Simulation summary

| Crystal | Symmetry | Case | Functional | Remark | Result | experiment |
|---|---|---|---|---|---|---|
| WRuSi (tungsten ruthenium silicide) | P31m | neutral silicon monovacancy (9-fold site), relative to the pure elements, supercell of 27 atoms | BLYP | doubtful: it includes the strain energy of another functional's geometry | formation energy 1.1 eV | - |
| CdCuF4 (cadmium copper fluoride) | I4/mcm | - | DFT-r2SCAN | - | magnetic moment per atom 0.2 μB/atom | - |
| α-GeSe | Pnma | sheet, 3 layers | HSE06@PBE | - | electron affinity χ 3.4 eV | GeSe (Pnma): electron affinity = 4.27 eV (ionisation energy less the band gap) |
| HfZrC (hafnium zirconium carbide) | Pmn21 | (100) slab, d_slab = 5.0 Å | DFT-PBEsol | - | theoretical E_gap 0.0 eV | - |
| 1T-hafnium disulfide | - | freestanding sheet, 2 layers thick | DFT-PBE | - | theoretical E_gap 1.1 eV | bulk HfS2 (P-3m1): band gap = 2.0 eV (indirect) |
| Sn4TeS3 | Pm-3m | - | DFT-PBE | doubtful: it includes the strain energy of another functional's geometry | ΔH_mix relative to SnTe (Fm-3m) and SnS (Fm-3m) 68.31 meV atom⁻¹ | - |
| intermetallic TiTaRu2(110) surface | P4/mmm | d_slab = 4.4 Å | DFT (LDA) | doubtful: it includes the strain energy of another functional's geometry | E_surf 2.7 J m⁻² | - |
| K2RbAu3Sb2 (potassium rubidium gold antimonide) | R3m | - | DFT-PBE | - | effective mass of electrons 0.24 mₑ | - |